Relaxed structures from a DFT study of interstitial Au in LaAlO3 (R-3c)

They can include metastable forms and reference structures, such as a clean host or a free molecule. Learned potentials proposed many of the starting structures, and made any amorphous part.

A periodic cell (Al16AuLa16O48, charge +3), relaxed in r2SCAN with forces of up to 0.22 eV/Å left:
81
Lattice="-5.3688 3.0997 8.7405 -5.3688 -3.0997 -8.7405 0 -6.1993 8.7405" pbc="T T T"
La -5.347 -3.098 -5.452
Al -5.378 -6.177 -4.358
Al -8.03 -1.571 -4.365
O -5.322 -4.614 -3.31
O -4.08 -2.205 -3.286
O -6.8 -2.363 -3.178
Al -5.423 -3.13 -2.265
La -2.187 -1.235 -1.472
O -3.936 -3.884 -1.19
La -5.366 -6.203 -1.084
La -8.072 -1.552 -1.08
O -5.455 -1.543 -1.091
O -6.608 -3.975 -1.002
Au -4.017 -2.321 0.008
O -5.34 -7.705 1.047
O -1.431 -0.671 1.019
O -4.144 -5.3 1.073
O -8.128 -3.084 1.09
O -2.584 -3.105 1.108
O -6.79 -0.699 1.071
O -6.874 -5.51 1.241
O -9.49 -0.798 1.198
O -4.105 -0.764 1.208
La -5.857 -3.416 1.496
Al -5.362 -6.272 2.22
Al -8.108 -1.508 2.215
Al -2.616 -1.518 2.281
O -3.93 -6.931 3.197
O -1.236 -2.282 3.193
O -6.6 -7.123 3.338
La -2.685 -4.652 3.292
O -9.327 -2.415 3.338
O -3.956 -2.441 3.307
O -6.698 -2.261 3.315
O -8.103 -0.019 3.319
La -5.382 0.01 3.319
O -2.715 -0.033 3.326
La -8.167 -4.697 3.388
O -5.447 -4.724 3.4
Al -5.357 -3.1 4.454
O -8.019 -6.165 5.425
O -2.59 -6.123 5.358
O -1.442 -3.723 5.417
La -8.025 -1.56 5.437
O -5.304 -1.53 5.44
O -6.708 0.716 5.441
O -4.079 0.863 5.42
La -5.356 -6.192 5.463
O -6.796 -3.763 5.47
La -2.686 -1.547 5.471
O -9.48 -3.921 5.551
O -4.111 -3.916 5.562
Al -2.677 -4.574 6.537
Al -5.3 -0.04 6.542
Al -8.033 -4.64 6.586
O -1.164 -5.339 7.514
O -6.604 -5.381 7.563
La -5.364 -3.089 7.647
O -3.921 -0.752 7.561
O -9.256 -5.516 7.719
O -3.894 -5.548 7.684
O -8.086 -3.13 7.704
O -2.702 -3.141 7.711
O -6.619 -0.846 7.686
O -5.281 1.537 7.667
Al -5.415 -6.097 8.741
Al -2.742 -1.588 8.722
Al -10.666 -6.159 8.777
Al -7.993 -1.65 8.756
La -8.052 -4.659 9.849
O -5.323 -4.617 9.793
La -2.675 -4.644 9.84
O -4.151 -2.232 9.779
La -5.336 0.004 9.838
O -6.803 -2.366 9.933
Al -5.376 -3.107 10.911
O -3.931 -3.829 11.948
O -6.615 -3.984 12.025
O -5.39 -1.583 12.074
Al -8.052 -4.648 13.043
La -5.238 -3.05 14.107

A periodic cell (Al16AuLa16O48, charge +1), relaxed in r2SCAN with forces of up to 0.25 eV/Å left:
81
Lattice="-5.3688 3.0997 8.7405 -5.3688 -3.0997 -8.7405 0 -6.1993 8.7405" pbc="T T T"
La -5.384 -3.102 -5.447
O -6.819 -2.533 -3.339
O -4.086 -2.225 -3.322
O -5.267 -4.672 -3.231
Al -5.43 -3.085 -2.243
La -2.233 -1.276 -1.479
O -5.749 -1.363 -1.373
O -3.95 -3.893 -1.212
La -5.357 -6.174 -1.105
La -8.08 -1.556 -1.117
O -6.638 -3.946 -1.01
Au -4.035 -2.299 0.015
O -6.802 -0.737 1.039
O -1.428 -0.723 0.992
O -5.331 -7.75 1.076
O -4.151 -5.324 1.062
O -8.123 -3.129 1.126
O -9.492 -0.844 1.136
O -6.864 -5.541 1.175
O -4.113 -0.705 1.216
O -2.315 -3.301 1.347
La -5.842 -3.4 1.449
Al -5.38 -6.275 2.199
Al -2.63 -1.57 2.232
Al -8.118 -1.517 2.197
O -3.95 -6.902 3.21
O -2.784 0.008 3.226
O -6.634 -7.1 3.315
O -5.496 -4.708 3.349
La -2.689 -4.665 3.267
O -9.343 -2.395 3.333
O -3.981 -2.433 3.288
O -6.706 -2.24 3.307
O -1.248 -2.133 3.326
O -8.135 0.005 3.253
La -5.377 -0.014 3.257
La -8.165 -4.691 3.36
Al -2.675 1.507 4.347
Al -5.375 -3.103 4.43
Al -0.021 -3.068 4.375
La -5.382 -6.191 5.45
O -2.572 -6.153 5.367
O -6.81 -3.784 5.439
O -1.43 -3.761 5.409
La -2.687 -1.558 5.428
O -6.733 0.678 5.408
O -4.097 0.841 5.383
O -7.975 -6.22 5.474
O -9.483 -4.004 5.46
O -4.113 -3.956 5.499
O -5.298 -1.563 5.458
La -8.062 -1.545 5.458
Al -2.69 -4.588 6.521
Al -5.315 -0.043 6.519
Al -8.051 -4.628 6.574
O -1.214 -5.326 7.547
O -3.928 -5.537 7.648
O -8.178 -3.063 7.605
La -5.389 -3.098 7.65
O -2.744 -3.113 7.646
O -3.942 -0.714 7.577
O -5.317 1.568 7.59
O -9.296 -5.486 7.696
O -6.652 -5.206 7.663
O -6.63 -0.824 7.674
Al -5.433 -6.148 8.689
Al -2.754 -1.592 8.706
Al -10.688 -6.169 8.751
Al -8.012 -1.599 8.765
La -8.048 -4.663 9.805
O -5.275 -4.678 9.837
La -2.712 -4.69 9.819
O -6.797 -2.551 9.791
O -4.148 -2.265 9.76
La -5.353 0.001 9.832
Al -5.391 -3.127 10.879
O -6.624 -3.973 12.021
O -3.952 -3.759 11.99
O -5.464 -1.54 11.982
Al -8.061 -4.654 13.023
La -5.274 -3.064 14.103

A periodic cell (Al16AuLa16O48, charge -1), relaxed in r2SCAN with forces of up to 0.16 eV/Å left:
81
Lattice="-5.3688 3.0997 8.7405 -5.3688 -3.0997 -8.7405 0 -6.1993 8.7405" pbc="T T T"
La -5.406 -3.133 -5.429
O -5.372 -4.6 -3.365
O -6.78 -2.45 -3.285
O -4.041 -2.223 -3.27
Al -5.364 -3.102 -2.178
La -2.247 -1.321 -1.459
O -3.968 -4.227 -1.393
O -5.793 -1.353 -1.391
La -5.336 -6.173 -1.104
La -8.059 -1.558 -1.103
O -6.645 -3.967 -1.027
Al -2.694 -4.647 0.002
Au -4.09 -2.156 0.081
O -5.324 -7.713 1.031
O -1.403 -0.695 1.031
O -4.136 -5.318 1.1
O -8.106 -3.088 1.077
O -6.768 -0.713 1.088
O -6.853 -5.513 1.199
O -9.468 -0.795 1.161
O -2.291 -3.299 1.338
La -5.802 -3.408 1.438
O -4.069 -0.304 1.468
Al -5.366 -6.279 2.206
Al -2.671 -1.551 2.196
Al -8.107 -1.517 2.2
O -3.96 -6.948 3.212
La -2.672 -4.638 3.245
O -6.641 -7.109 3.293
O -9.353 -2.427 3.298
O -4.006 -2.437 3.264
O -6.726 -2.3 3.305
O -1.264 -2.236 3.277
O -8.12 -0.03 3.312
La -5.379 -0.013 3.3
La -8.148 -4.69 3.351
O -5.472 -4.73 3.382
O -2.646 -0.082 3.394
Al -5.364 -3.104 4.436
Al -0.021 -3.07 4.373
Al -2.657 1.501 4.365
O -8.004 -6.171 5.411
O -2.579 -6.141 5.355
O -1.407 -3.759 5.445
O -5.297 -1.534 5.425
La -2.638 -1.534 5.433
O -6.685 0.732 5.417
O -4.065 0.866 5.439
La -5.37 -6.214 5.481
O -9.457 -3.915 5.512
O -4.091 -3.915 5.519
O -6.781 -3.774 5.474
La -8.061 -1.549 5.457
Al -2.685 -4.596 6.533
Al -5.303 -0.047 6.531
Al -8.033 -4.637 6.587
O -1.208 -5.366 7.538
O -3.928 -5.539 7.636
O -6.646 -5.292 7.619
O -6.652 -0.827 7.64
O -3.951 -0.768 7.572
O -9.309 -5.519 7.657
O -8.064 -3.18 7.745
La -5.416 -3.102 7.671
O -2.727 -3.145 7.698
O -5.312 1.524 7.656
Al -5.388 -6.153 8.73
Al -2.743 -1.589 8.711
Al -10.684 -6.172 8.763
O -5.387 -4.54 9.705
La -2.696 -4.665 9.826
La -8.014 -4.639 9.799
O -4.115 -2.233 9.818
La -5.373 -0.003 9.839
O -6.791 -2.448 9.85
Al -5.394 -3.115 10.884
O -6.644 -3.98 11.997
O -3.965 -3.851 11.96
O -5.414 -1.592 12.065
Al -8.057 -4.655 13.035
La -5.28 -3.067 14.13

A periodic cell (Al16AuLa16O48, atomic moments summing to 0.8 μB), relaxed in r2SCAN with forces of up to 0.25 eV/Å left:
81
Lattice="-5.3688 3.0997 8.7405 -5.3688 -3.0997 -8.7405 0 -6.1993 8.7405" pbc="T T T"
La -5.397 -3.12 -5.437
Al -8.026 -1.592 -4.372
O -5.365 -4.594 -3.372
O -4.051 -2.212 -3.276
O -6.788 -2.419 -3.245
Al -5.378 -3.117 -2.206
La -2.235 -1.304 -1.462
O -3.964 -4.162 -1.355
O -5.693 -1.414 -1.298
La -5.338 -6.182 -1.102
La -8.055 -1.559 -1.1
O -6.638 -3.99 -1.031
Au -4.073 -2.214 0.061
O -5.326 -7.704 1.021
O -1.412 -0.676 1.034
O -4.145 -5.313 1.096
O -8.123 -3.079 1.065
O -6.777 -0.693 1.088
O -6.857 -5.497 1.215
O -9.477 -0.788 1.176
O -2.381 -3.235 1.255
La -5.814 -3.413 1.445
O -4.073 -0.394 1.406
Al -5.369 -6.28 2.211
Al -8.107 -1.516 2.2
Al -2.66 -1.535 2.222
O -3.95 -6.944 3.202
La -2.681 -4.637 3.242
O -1.259 -2.26 3.241
O -6.629 -7.123 3.3
O -9.347 -2.434 3.3
O -3.997 -2.447 3.265
O -6.72 -2.296 3.3
O -8.123 -0.036 3.323
La -5.377 -0.006 3.295
La -8.155 -4.697 3.353
O -5.476 -4.732 3.389
O -2.662 -0.08 3.396
Al -5.366 -3.105 4.437
Al -0.022 -3.073 4.371
O -8.011 -6.161 5.4
O -2.577 -6.135 5.35
O -1.418 -3.742 5.441
O -5.292 -1.523 5.41
La -2.652 -1.54 5.441
O -6.695 0.731 5.425
O -4.072 0.878 5.439
La -5.375 -6.216 5.486
O -9.465 -3.909 5.526
O -4.101 -3.917 5.53
O -6.792 -3.758 5.474
La -8.056 -1.549 5.457
Al -2.685 -4.592 6.531
Al -5.304 -0.043 6.531
Al -8.032 -4.64 6.585
O -1.204 -5.376 7.523
O -3.916 -5.554 7.64
O -6.632 -5.325 7.591
O -6.638 -0.852 7.639
O -3.94 -0.77 7.557
O -9.294 -5.533 7.665
O -8.071 -3.182 7.75
O -2.73 -3.156 7.713
La -5.407 -3.103 7.658
O -5.296 1.518 7.669
Al -5.396 -6.133 8.736
Al -8.049 -1.577 8.737
Al -2.746 -1.59 8.714
Al -10.682 -6.169 8.761
O -5.374 -4.54 9.705
La -2.703 -4.662 9.835
La -8.02 -4.636 9.811
O -4.133 -2.215 9.811
La -5.369 0.004 9.835
O -6.802 -2.41 9.883
Al -5.393 -3.112 10.887
O -3.957 -3.854 11.947
O -6.635 -3.991 11.998
O -5.41 -1.599 12.078
Al -8.055 -4.651 13.034
La -5.272 -3.066 14.128

A periodic cell (Al16AuLa16O48, charge +2, atomic moments summing to 0.9 μB), relaxed in r2SCAN with forces of up to 0.38 eV/Å left:
81
Lattice="-5.3688 3.0997 8.7405 -5.3688 -3.0997 -8.7405 0 -6.1993 8.7405" pbc="T T T"
La -5.361 -3.106 -5.445
Al -5.382 -6.173 -4.359
Al -8.026 -1.575 -4.365
O -5.354 -4.598 -3.34
O -4.084 -2.199 -3.291
O -6.81 -2.374 -3.177
Al -5.408 -3.124 -2.243
La -2.204 -1.246 -1.458
O -3.934 -3.995 -1.265
La -5.352 -6.188 -1.082
La -8.057 -1.557 -1.086
O -5.516 -1.506 -1.138
O -6.606 -3.982 -0.997
Au -4.013 -2.32 0.003
O -5.348 -7.694 1.031
O -1.434 -0.665 1.012
O -4.155 -5.295 1.076
O -8.126 -3.071 1.075
O -6.803 -0.689 1.068
O -2.522 -3.141 1.155
O -9.5 -0.788 1.215
O -6.884 -5.498 1.258
O -4.105 -0.654 1.282
La -5.843 -3.406 1.48
Al -5.365 -6.271 2.221
Al -8.107 -1.508 2.214
Al -2.631 -1.523 2.26
O -3.921 -6.934 3.184
O -1.228 -2.273 3.193
O -6.593 -7.126 3.343
La -2.682 -4.645 3.276
O -9.318 -2.425 3.343
O -3.955 -2.449 3.309
O -6.693 -2.267 3.301
O -8.101 -0.026 3.331
La -5.376 0.001 3.312
La -8.161 -4.69 3.38
O -5.446 -4.724 3.402
O -2.685 -0.049 3.357
Al -5.359 -3.1 4.452
O -8.023 -6.157 5.413
O -2.593 -6.124 5.356
O -1.447 -3.719 5.415
La -8.033 -1.549 5.444
O -5.309 -1.522 5.427
O -4.089 0.876 5.415
La -5.357 -6.201 5.481
O -6.807 -3.754 5.463
La -2.68 -1.541 5.461
O -6.715 0.721 5.457
O -9.486 -3.908 5.567
O -4.12 -3.914 5.574
Al -2.675 -4.576 6.536
Al -5.301 -0.04 6.543
Al -8.029 -4.64 6.592
O -1.155 -5.351 7.497
O -3.91 -0.76 7.543
O -6.593 -5.366 7.554
O -3.883 -5.552 7.682
O -9.249 -5.529 7.721
O -8.061 -3.159 7.737
O -2.691 -3.153 7.727
La -5.369 -3.095 7.656
O -6.606 -0.858 7.689
O -5.283 1.524 7.681
Al -5.403 -6.118 8.744
Al -2.742 -1.588 8.724
Al -10.667 -6.16 8.774
Al -8.005 -1.629 8.754
La -8.037 -4.651 9.843
La -2.687 -4.659 9.841
O -5.346 -4.588 9.76
O -4.158 -2.218 9.779
La -5.35 0.009 9.844
O -6.814 -2.38 9.942
Al -5.38 -3.108 10.906
O -3.924 -3.84 11.932
O -6.603 -3.993 12.034
O -5.387 -1.591 12.085
Al -8.049 -4.648 13.046
La -5.247 -3.057 14.117

A periodic cell (Al16AuLa16O48, atomic moments summing to 0.9 μB), relaxed in r2SCAN with forces of up to 0.24 eV/Å left:
81
Lattice="-5.3688 3.0997 8.7405 -5.3688 -3.0997 -8.7405 0 -6.1993 8.7405" pbc="T T T"
La -5.317 -3.061 -5.485
O -4.09 -2.217 -3.36
O -5.306 -4.603 -3.265
O -6.772 -2.35 -3.146
Al -5.268 -3.034 -2.179
O -3.877 -3.759 -1.18
La -2.628 -1.501 -1.155
La -8.033 -1.475 -1.09
O -5.333 -1.514 -1.089
La -5.275 -6.188 -1.037
O -6.538 -3.917 -0.971
Al -2.656 -4.564 0.008
Al -8.028 -4.62 0.077
O -1.344 -0.632 0.858
O -5.283 -7.697 1.047
O -4.125 -5.303 1.043
La -5.37 -2.996 1.014
O -2.555 -2.977 0.996
O -6.761 -0.666 1.028
O -8.012 -3.055 1.087
O -9.449 -0.807 1.141
O -4.045 -0.757 1.124
O -6.806 -5.481 1.181
Al -2.454 -1.428 1.964
Al -5.401 -6.184 2.231
Al -8.034 -1.532 2.19
O -4.307 -3.442 2.942
O -1.127 -2.199 3.093
O -2.466 0.115 3.097
La -5.586 0.298 3.147
O -3.913 -6.849 3.201
O -6.639 -2.259 3.229
O -8.048 0.078 3.248
O -6.578 -7.19 3.311
La -2.525 -4.676 3.277
La -8.121 -4.635 3.286
O -9.254 -2.342 3.378
O -5.845 -4.953 3.555
Au -3.898 -1.619 3.782
Al -10.699 -3.049 4.349
Al -2.663 1.534 4.334
Al -2.707 -7.679 4.375
Al -5.535 -3.336 4.37
O -1.451 -3.736 5.344
O -8.028 -6.174 5.428
O -4.097 0.89 5.356
La -5.395 -6.236 5.471
O -2.63 -6.161 5.459
O -6.907 -3.727 5.473
La -7.992 -1.511 5.451
O -6.774 0.776 5.484
O -4.198 -3.987 5.558
O -9.522 -3.92 5.566
O -5.472 -1.584 5.583
La -2.359 -1.506 5.835
Al -2.68 -4.623 6.534
Al -5.315 0.026 6.505
Al -8.048 -4.621 6.557
O -1.164 -5.282 7.506
O -6.589 -5.343 7.558
La -5.359 -3.056 7.592
O -3.869 -0.648 7.601
O -5.307 1.6 7.584
O -9.24 -5.461 7.716
O -3.869 -5.451 7.732
O -8.074 -3.066 7.701
O -2.667 -3.065 7.666
O -6.575 -0.768 7.715
Al -10.674 -6.146 8.686
Al -5.317 -6.146 8.712
O -4.107 -2.208 9.75
La -8.074 -4.564 9.799
O -5.375 -4.58 9.8
La -2.652 -4.602 9.819
La -5.314 0.042 9.772
O -6.777 -2.317 9.885
Al -5.335 -3.017 10.871
O -3.942 -3.8 11.905
O -5.341 -1.51 12.009
O -6.635 -3.817 12.062
La -5.32 -3.064 14.209

A periodic cell (Al16AuLa16O48, atomic moments summing to 0.8 μB), relaxed in r2SCAN with forces of up to 0.19 eV/Å left:
81
Lattice="-5.3688 3.0997 8.7405 -5.3688 -3.0997 -8.7405 0 -6.1993 8.7405" pbc="T T T"
La -5.292 -3.107 -5.487
O -5.211 -4.606 -3.376
O -6.702 -2.371 -3.309
O -4.023 -2.2 -3.215
Al -5.338 -3.106 -2.279
La -5.338 -6.309 -1.179
O -6.695 -4.065 -1.237
O -3.976 -3.897 -1.151
La -8.016 -1.528 -1.078
La -2.661 -1.549 -1.108
O -5.48 -1.649 -1.042
Al -10.681 -0.007 -0.009
Al -5.327 -0.025 0.014
La -5.459 -3.536 0.68
O -3.728 -0.632 0.853
O -5.19 -7.71 1.008
O -6.712 -5.532 1.036
O -7.899 -3.087 0.989
O -2.519 -3.048 1.029
O -3.983 -5.363 1.143
O -9.342 -0.809 1.052
O -6.773 -0.593 1.096
O -1.202 -0.63 1.156
Al -2.456 -1.488 2.111
Al -5.344 -6.244 2.202
Al -7.998 -1.553 2.176
Au -4.827 -1.843 2.456
O -6.689 -7.108 3.179
La -2.618 -4.729 3.242
O -9.383 -2.434 3.15
O -1.184 -2.217 3.205
O -4.015 -6.952 3.296
O -5.48 -4.713 3.341
La -8.016 -4.617 3.286
O -8.125 -0.007 3.338
O -2.771 -0.036 3.306
O -6.912 -2.407 3.448
La -5.421 0.439 3.507
O -3.564 -2.79 3.796
Al -10.718 -3.072 4.322
Al -7.998 -7.742 4.361
Al -2.727 -7.719 4.391
Al -5.361 -3.196 4.503
O -7.905 -6.168 5.404
O -2.554 -6.151 5.408
O -9.408 -3.913 5.446
La -8.011 -1.566 5.446
O -5.27 -1.513 5.42
La -5.357 -6.201 5.499
O -1.365 -3.751 5.507
La -2.664 -1.518 5.469
O -6.72 0.794 5.48
O -4.022 0.905 5.528
O -6.741 -3.788 5.572
O -4.207 -4.044 5.671
Al -8.02 -4.665 6.554
Al -2.717 -4.667 6.563
Al -5.349 -0.015 6.586
O -4.017 -5.588 7.562
O -9.368 -5.539 7.551
O -1.298 -5.39 7.638
O -6.683 -0.89 7.57
O -3.996 -0.752 7.647
O -6.673 -5.41 7.656
O -8.147 -3.168 7.707
O -2.81 -3.174 7.715
La -5.368 -3.148 7.656
O -5.444 1.505 7.701
Al -7.988 -1.564 8.721
Al -2.733 -1.601 8.708
La -8.022 -4.669 9.812
La -2.656 -4.66 9.818
O -5.226 -4.602 9.809
O -6.677 -2.346 9.802
La -5.311 0.022 9.828
O -4.007 -2.203 9.902
Al -5.33 -3.035 10.891
O -6.73 -3.894 11.95
O -4.008 -3.789 12.053
O -5.455 -1.571 12.061
La -5.356 -3.025 14.234

A periodic cell (Al16AuLa16O48, charge -1), relaxed in r2SCAN with forces of up to 0.26 eV/Å left:
81
Lattice="-5.3688 3.0997 8.7405 -5.3688 -3.0997 -8.7405 0 -6.1993 8.7405" pbc="T T T"
La -5.419 -3.159 -5.397
Al -2.724 -1.569 -4.383
O -5.392 -4.672 -3.496
O -4.056 -2.428 -3.521
O -6.666 -2.119 -3.164
Al -5.133 -2.514 -2.102
O -4.479 -0.929 -1.689
Au -6.553 -4.227 -1.475
O -3.939 -3.724 -1.22
La -5.318 -6.547 -1.086
La -8.18 -1.593 -1.086
La -2.481 -1.614 -1.022
O -6.03 -1.946 -0.519
Al -5.361 -0.132 -0.138
Al -2.769 -4.673 -0.018
Al -0.031 -0.088 0.057
O -5.523 -7.769 1.02
O -4.207 -5.427 0.961
O -8.245 -3.107 1.025
O -2.784 -3.132 1.067
O -4.093 -0.765 1.112
O -1.416 -0.817 1.086
La -5.438 -3.222 1.194
O -9.505 -0.755 1.225
O -6.852 -0.627 1.225
O -6.908 -5.414 1.32
Al -2.749 -1.6 2.148
Al -5.442 -6.26 2.154
Al -8.124 -1.593 2.193
O -4.002 -7.04 3.108
O -6.782 -2.48 3.188
O -1.422 -2.482 3.187
La -5.484 -0.032 3.187
O -6.706 -7.049 3.313
La -8.164 -4.686 3.302
O -5.307 -4.71 3.308
La -2.724 -4.725 3.261
O -9.433 -2.464 3.255
O -4.108 -2.362 3.25
O -8.014 -0.116 3.379
O -2.653 -0.099 3.351
Al -0.082 -3.163 4.374
Al -5.485 -3.113 4.357
Al -2.705 1.512 4.393
La -5.436 -6.082 5.313
O -2.77 -6.12 5.335
La -2.918 -1.668 5.269
O -5.523 -1.529 5.35
O -8.215 -6.185 5.377
O -6.802 -3.906 5.419
O -9.486 -3.919 5.539
O -1.437 -3.888 5.453
O -4.118 -3.791 5.525
La -8.214 -1.549 5.458
O -4.043 0.715 5.487
O -6.739 0.84 5.554
Al -8.076 -4.72 6.537
Al -2.736 -4.654 6.588
Al -5.409 -0.09 6.552
O -1.304 -5.58 7.537
O -6.713 -5.547 7.534
O -4.125 -0.991 7.584
O -9.378 -5.543 7.701
O -8.076 -3.179 7.675
La -5.449 -3.166 7.685
O -6.727 -0.856 7.681
O -2.579 -3.215 7.814
O -5.321 1.417 7.757
O -4.032 -5.077 7.872
Al -2.864 -1.662 8.855
O -5.543 -4.653 9.825
La -2.78 -4.683 9.846
La -8.045 -4.743 9.853
O -4.196 -2.356 9.858
O -6.861 -2.333 9.932
La -5.432 -0.068 9.873
Al -5.456 -3.172 10.938
O -4.056 -4.004 11.959
O -6.727 -3.954 12.059
O -5.4 -1.667 12.096
La -5.422 -3.188 14.157

A periodic cell (Al16AuLa16O48, charge +1), relaxed in r2SCAN with forces of up to 0.20 eV/Å left:
81
Lattice="-5.3688 3.0997 8.7405 -5.3688 -3.0997 -8.7405 0 -6.1993 8.7405" pbc="T T T"
La -5.33 -3.061 -5.488
Al -5.363 -6.145 -4.404
O -5.352 -4.579 -3.312
O -4.096 -2.208 -3.339
O -6.783 -2.318 -3.11
Al -5.297 -3.041 -2.172
O -3.893 -3.806 -1.208
La -2.641 -1.502 -1.219
La -8.017 -1.482 -1.078
La -5.288 -6.183 -1.033
O -6.547 -3.935 -0.962
O -5.332 -1.544 -1.046
Al -8.015 -4.631 0.103
O -1.345 -0.523 0.842
O -2.528 -3.005 0.907
O -5.24 -7.661 1.011
O -4.115 -5.221 1.114
O -8 -3.06 1.095
La -5.38 -3.038 1.055
O -9.455 -0.82 1.134
O -4.003 -0.781 1.118
O -6.758 -0.66 1.052
O -6.797 -5.475 1.195
Al -2.365 -1.496 1.792
Al -5.401 -6.175 2.233
Al -8.047 -1.541 2.192
O -1.1 -2.198 2.985
O -4.299 -3.243 3.129
O -3.94 -6.864 3.208
O -6.649 -2.226 3.245
O -2.517 0.122 3.231
La -5.655 0.259 3.2
O -6.606 -7.185 3.281
La -2.562 -4.714 3.256
La -8.1 -4.628 3.307
O -8.102 0.064 3.258
O -9.269 -2.363 3.368
O -5.789 -4.897 3.544
Au -3.663 -1.486 3.6
Al -8.036 -7.721 4.381
Al -2.73 -7.679 4.364
Al -5.528 -3.245 4.447
O -1.496 -3.697 5.319
O -2.628 -6.158 5.439
O -8.013 -6.137 5.412
O -5.302 -1.562 5.436
O -4.086 0.874 5.378
La -5.394 -6.213 5.477
O -6.906 -3.678 5.52
La -8.036 -1.525 5.453
O -6.783 0.749 5.456
O -4.21 -3.978 5.621
O -9.543 -3.904 5.577
La -2.436 -1.509 5.901
Al -2.679 -4.624 6.533
Al -5.319 0.007 6.489
Al -8.058 -4.621 6.566
O -1.14 -5.271 7.456
O -6.582 -5.355 7.566
La -5.367 -3.086 7.62
O -6.577 -0.874 7.615
O -3.888 -0.672 7.634
O -5.362 1.558 7.599
O -9.233 -5.515 7.688
O -3.851 -5.486 7.732
O -8.125 -3.118 7.749
O -2.669 -3.086 7.704
Al -5.304 -6.165 8.728
Al -10.665 -6.143 8.659
Al -8.022 -1.5 8.716
La -5.266 -0.01 9.737
La -8.074 -4.582 9.798
O -5.345 -4.594 9.806
La -2.677 -4.594 9.841
O -4.087 -2.221 9.787
O -6.761 -2.323 9.871
Al -5.341 -3.036 10.892
O -3.962 -3.801 11.941
O -6.668 -3.846 12.036
O -5.373 -1.528 12.031
La -5.319 -3.064 14.201

A periodic cell (Al16AuLa16O48, atomic moments summing to 0.8 μB), relaxed in r2SCAN with forces of up to 0.22 eV/Å left:
81
Lattice="-5.3688 3.0997 8.7405 -5.3688 -3.0997 -8.7405 0 -6.1993 8.7405" pbc="T T T"
La -5.392 -3.115 -5.427
Al -5.387 -6.164 -4.361
Al -8.021 -1.583 -4.363
O -5.4 -4.593 -3.36
O -4.064 -2.218 -3.287
O -6.803 -2.408 -3.215
Al -5.38 -3.118 -2.204
O -3.955 -4.204 -1.383
La -2.227 -1.264 -1.444
O -5.659 -1.407 -1.275
La -5.338 -6.177 -1.089
La -8.041 -1.555 -1.091
O -6.62 -3.968 -0.995
Au -4.015 -2.325 0.009
O -5.345 -7.705 1.043
O -1.42 -0.68 1.012
O -4.148 -5.315 1.082
O -8.133 -3.082 1.092
O -6.786 -0.71 1.078
O -6.863 -5.487 1.244
O -9.49 -0.792 1.202
O -2.377 -3.242 1.295
O -4.085 -0.443 1.399
La -5.816 -3.383 1.461
Al -5.362 -6.267 2.219
Al -8.107 -1.51 2.213
Al -2.659 -1.53 2.222
O -3.928 -6.936 3.195
O -1.236 -2.238 3.232
O -6.607 -7.099 3.34
La -2.673 -4.638 3.259
O -9.326 -2.418 3.338
O -3.975 -2.428 3.305
O -6.703 -2.279 3.307
O -8.099 -0.019 3.319
La -5.367 0.001 3.303
La -8.144 -4.686 3.367
O -5.442 -4.716 3.392
O -2.64 -0.055 3.377
Al -5.359 -3.1 4.45
O -8.027 -6.163 5.422
O -2.598 -6.131 5.365
O -1.433 -3.747 5.417
O -5.31 -1.529 5.439
La -2.649 -1.533 5.444
O -4.082 0.869 5.42
La -5.367 -6.209 5.499
O -6.8 -3.773 5.458
La -8.04 -1.547 5.454
O -6.705 0.733 5.451
O -9.475 -3.906 5.555
O -4.112 -3.911 5.562
Al -2.678 -4.58 6.538
Al -5.302 -0.037 6.544
Al -8.024 -4.639 6.598
O -1.177 -5.361 7.512
O -6.602 -5.328 7.586
O -3.92 -0.756 7.555
O -9.268 -5.519 7.708
O -3.89 -5.533 7.675
La -5.398 -3.107 7.675
O -2.694 -3.141 7.713
O -6.622 -0.838 7.68
O -5.276 1.535 7.665
O -8.027 -3.185 7.758
Al -5.375 -6.154 8.749
Al -8.033 -1.594 8.748
Al -2.739 -1.584 8.725
Al -10.67 -6.163 8.773
O -5.38 -4.562 9.739
La -2.701 -4.669 9.846
La -8.009 -4.643 9.822
O -4.141 -2.227 9.79
La -5.366 0.008 9.849
O -6.806 -2.421 9.911
Al -5.384 -3.108 10.899
O -3.933 -3.841 11.943
O -6.609 -3.974 12.039
O -5.381 -1.584 12.076
Al -8.05 -4.647 13.047
La -5.263 -3.061 14.129
